First-principles data

Within PET-OMat-S (machine-learned potential), PbGe$_{7}$ [#115] is found to have a K$_{0}$ of 50 GPa. Within r2SCAN, Al$_{2}$In$_{4}$N$_{3}$As$_{3}$ [#156] (at 6 GPa) is found to have a cell volume per atom of 18.5 Å3/atom. Pb2SnZnTe4 [R-3m] was studied in PBEsol, where its cell volume per atom equals 30.0 Å3/atom. Within r2SCAN, Mo$_{3}$Cr$_{3}$Si$_{2}$ [#148] (+2% uniaxial strain along [1-100], other dimensions held) is found to have a nearest-neighbor distance averaged over all atoms of 2.376 Å, a min. Mo–1NN distance of 2.381 Å and a maximum distance from Mo to its first-shell neighbors of 2.969 Å. Ti$_{2}$MnSe$_{4}$ [#12] (spins parallel) was studied in AM05, where its max. atomic spin moment m$_{s}$ equals 3.573 μ_B. Within MS1, GaNi$_{2}$Mg [#225] (on the lattice of MgPd2Ga) (remark: doubtful) is found to have a net magnetization of 0.30 μB/atom. molybdenum digermanide [#180] (+1.5% biaxial strain in the (0001) plane) was studied in r2SCAN0, where its cell volume per atom equals 14.9 Å3/atom. Experiment gives unstrained MoGe2 (Pnma) a volume of 15.65 Å³/atom (diffraction). Within SCAN, HfMo2Se2Te4 [P3m1] (on the lattice of TiMo2Se2Te4) is found to have a density of states within about 0.2 eV of the Fermi energy of 0.234 states/eV per atom. Rh2O3(II)-type gallia was studied in optB88-vdW, where its calculated band gap E$_{g}$ equals 2.48 eV. When Ga2O3 (β, C2/m) is measured, the band gap is 4.85 eV (approximate). PtLuLiGe [#216] was studied in r2SCAN, where its CBM effective mass equals 0.25 m_0. cubic CaVO3 [Pm-3m] was studied in SCAN+rVV10, where its cell volume per atom equals 10.8 Å3/atom. Ga$_{5}$FeY$_{3}$ [#189] was studied in HISS, where its calculated band gap E$_{g}$ equals 0.00 eV.